When unstrained BaSe3 (P-421m) is measured, the band gap is 1.6 eV (powder, optical absorption edge). r²SCAN predicts that BaSe3 (P-421m, No. 113) (+1.2% uniaxial strain along [100]) has a calculated band gap of 1.27 eV.